{"formula": "FePtRhGe", "sg": "F-43m, #216", "xc": "MS-PBEl", "net magnetization [μ_B/atom]": 0.7}
{"formula": "FeCo₂Ga", "sg": "Fm-3m, #225", "case": "uniaxial [111] strain of -0.75%", "xc": "r²SCAN", "net magnetization [μ_B/atom]": 1.3, "expt.": "unstrained FeCo2Ga (Fm-3m): saturation moment per atom = 1.292 μB"}
{"formula": "NiCo", "sg": "Pm-3m", "xc": "WC", "net magnetization [μ_B/atom]": 1.2, "expt.": "NiCo (Fm-3m): saturation moment per atom = 1.2 μB (extrapolated to 0 K and infinite field, magnetic induction)"}
{"formula": "L10 CrPt", "xc": "HSE12", "net magnetization [μ_B/atom]": 0.0}
{"formula": "TiAu₂", "sg": "I4/mmm, #139", "xc": "LDA", "net magnetization [μ_B/atom]": 0.0}
{"formula": "AuNi7", "sg": "Fm-3m", "xc": "PBEsol+SOC", "net magnetization [μ_B/atom]": 0.5}
{"formula": "CoPt₃O₆", "sg": "Cmmm, #65", "case": "pressure: 2 GPa", "xc": "PBEsol", "remark": "not the ground state", "net magnetization [μ_B/atom]": 0.3}
{"formula": "VAuGa", "sg": "P-62m, #189", "xc": "BEEF-vdW", "remark": "not the ground state", "net magnetization [μ_B/atom]": 0.8}
{"formula": "Sr₂Mn₂OTe₂F₂", "sg": "I4/mmm, #139", "case": "uniaxial [110] strain of -0.5%", "xc": "HSE06", "net magnetization [μ_B/atom]": 0.0}
{"formula": "Ba2CoGe", "sg": "Cm", "xc": "HSEsol", "remark": "doubtful", "net magnetization [μ_B/atom]": 0.5}
{"formula": "Mn₂CoSn₃", "sg": "Cmmm, #65", "xc": "HSE06", "net magnetization [μ_B/atom]": 1.6}
{"formula": "Fr₂MoAgCl₆", "sg": "Fm-3m, #225", "xc": "HSE06", "net magnetization [μ_B/atom]": 0.3}
{"formula": "ordered EuPd₂As₀.₅P₁.₅", "sg": "Amm2, #38", "xc": "PBEsol", "net magnetization [μ_B/atom]": 1.3}
{"formula": "OsAlO₄", "sg": "P2₁/c, #14", "xc": "HSE12s", "net magnetization [μ_B/atom]": 0.2}
{"formula": "CoNiCd₂", "sg": "P4/mmm, #123", "xc": "PBEsol", "remark": "doubtful", "net magnetization [μ_B/atom]": 0.3}
{"formula": "CeCuGe", "sg": "P6₃/mmc, #194", "case": "+1.6% equibiaxial strain in (0001)", "xc": "AM05", "net magnetization [μ_B/atom]": 0.3, "expt.": "unstrained CeCuGe (P63/mmc): saturation moment per atom = 0.4 μB (powder, 4.2 K, magnetization to 35 T extrapolated to zero field)"}